compound  symmetry  system  experiment  theory  remark  result
Cs2US4  I4/mmm  -  -  HSE06  -  E_f -1.5 eV/atom
Zr4FeAl2O  P-3m1  -  -  SevenNet-l3i5 (machine-learned potential)  without LO-TO splitting  highest optical phonon frequency at Γ 492 cm^-1
Sc5Sb4Te  I4/m  -  -  HSEsol  -  mean density of states in a window of roughly ±0.2 eV centred on EF 0.206 states/eV per atom
C12H8AgN5O3  C2  -  volume 11.46 Å³/atom (293 K, diffraction)  rVV10  -  average volume per atom 11 Å3/atom
PdAg2Sn4  R-3m  -  -  PBEsol  -  average volume per atom 23 Å3/atom
RbGeO  I4/mmm  at 1 GPa  -  r2SCAN  -  average volume per atom 25 Å3/atom
Ga6Al2Se5S3  P3m1  4 GPa  -  rev-vdW-DF2  -  average volume per atom 22 Å3/atom
KScBi2O6  R3  R3 configuration, 25% heteroatomic pairs  -  SevenNet-l3i5 (machine-learned potential)  -  average volume per atom 15 Å3/atom
Au3AgBi2In2  Fmmm  -  -  r2SCAN  -  mean density of states in a window of roughly ±0.4 eV centred on EF 0.388 states/eV per atom
Bi2YInO6  Pc  (001) in-plane biaxial strain of +2.4%  -  PBEsol  -  strain-induced change in total energy 9.397 meV atom⁻¹; average in-plane stress (tensile positive) 4.421 GPa
CsPbBr3 (cesium lead bromide)  R-3c  -  -  PBEsol  -  E_f -1.4 eV/atom
TiPtS4  P-3m1  -  -  rev-vdW-DF2  -  mean density of states in a window of roughly ±0.4 eV centred on EF 0.247 states/eV per atom
SiSn  F-43m  -0.75% biaxial strain in the (111) plane  -  HSE06  -  calculated energy band gap 1.1 eV
Sn3Mg2Se2Te3  Immm  (001) in-plane biaxial strain of -1.5%  -  PET-MAD-S 1.6 (machine-learned potential)  -  average volume per atom 27 Å3/atom
URh2Ge2  I4/mmm  uniaxially strained by +2.4% along [100], zero transverse strain  -  PBEsol  -  mean density of states in a window of roughly ±0.4 eV centred on EF 1.637 states/eV per atom; max. atomic spin moment ms 2.026 Bohr magnetons; strain-induced change in total energy 5.945 meV atom⁻¹; σ_uniaxial (tensile > 0) 4.612 GPa
Ti3MoSe8  P-3m1  -  -  rev-vdW-DF2  -  mean density of states in a window of roughly ±0.4 eV centred on EF 0.450 states/eV per atom
C4H8N2O3  P21  3 GPa  -  G0W0+BSE  -  exciton binding energy (lowest direct state) 2.745 eV; first bright exciton energy EX 6.598 eV; n at 589 nm including e–h interaction 1.650
ScZr2NbC4  Imma  -  -  HSE06  doubtful: it includes the strain energy of another functional's geometry  E_f -0.8 eV/atom
CTe2 (carbon ditelluride)  Pbcn  (001) in-plane biaxial strain of +1.2%  -  r2SCAN+D3(BJ)  -  average volume per atom 35 Å3/atom
Rb4AuI2Cl  P2/m  -  -  RS-DDH  -  calculated energy band gap 5.1 eV
PbZnTe2  P4/mmm  -  -  SCAN  -  mean density of states in a window of roughly ±0.2 eV centred on EF 0.272 states/eV per atom; mean Fermi speed 6.367 10⁵ m/s
Mg6Si2NF  Fm-3m  -  -  r2SCAN  -  average volume per atom 15 Å3/atom
chalcopyrite CdSnAs2  I-42d  -1.5% biaxial strain in the (001) plane  -  sX-LDA  -  average volume per atom 27 Å3/atom
Ta4Hf5  P-3m1  -  -  HSE06  -  mean density of states in a window of roughly ±0.2 eV centred on EF 0.890 states/eV per atom
Gd2CN2O2  P-3m1  (0001) in-plane biaxial strain of -0.8%  -  r2SCAN  -  max. atomic spin moment ms 6.752 Bohr magnetons; strain-induced change in total energy 1.456 meV atom⁻¹; average in-plane stress (tensile positive) -1.737 GPa
GaAlPAs  Pmm2  (001) in-plane biaxial strain of -2%  -  PBEsol  -  strain-induced change in total energy 7.002 meV atom⁻¹; average in-plane stress (tensile positive) -2.609 GPa
Al4GaN4As  I-4m2  uniaxial strain ∥ [001]: +3%  -  PBEsol  doubtful  optical reflectance for 589 nm light 5.571 %; RI at 589 nm 1.567
Cs4Ca2Cl4IBr3  Amm2  uniaxially strained by +1% along [010], zero transverse strain  -  RS-DDH  doubtful: differences from other cells or methods may come from unequal k-meshes, smearings or other settings  calculated energy band gap 6.9 eV
Ba3RhC3N3  P63/m  uniaxial strain ∥ [11-20]: +1.6%  -  PBEsol  -  calculated minimum direct band gap 1.141 eV
Sc6Zn5In  Cmmm  -  -  PET-MAD-S 1.6 (machine-learned potential)  -  G_Hill 41.04 GPa; Young's modulus (Voigt–Reuss–Hill average) 103.7 GPa; νH 0.263; longitudinal sound speed in the polycrystalline material 4.996 km s⁻¹; transverse sound velocity vt of the polycrystalline aggregate 2.833 km s⁻¹; θD^el 349.9 K
TiAu2Zn  P4/mmm  constrained to the TiAu2Al lattice  -  PBEsol+SOC  -  magnetic moment per atom 0.2 μB/atom
InGaN2  P-3m1  -  -  PBEsol  -  average volume per atom 13 Å3/atom